We ran r2SCAN on SrSiO3 (space group Pm-3m) and found that its bulk modulus is 229 GPa. In experiments on it, the bulk modulus is 211 GPa (diamond-anvil cell P-V data).

When CuMg8As6 (space group P31m) is calculated with r2SCAN, the computed band gap is 0.0 eV.

We ran r2SCAN on Fe2CoCa2N3 (space group Fddd) (remark: the magnetic order is undecided) and found that its largest atomic moment is 2.50 μB, its magnetisation is 0.21 T, its size of the spin polarisation at Fermi level is 100 % and its lead of parallel spins over the best other order is -244 meV per magnetic atom.

We ran r2SCAN on IrMg2O4 (space group C2221) and found that its magnetisation is 0.00 T.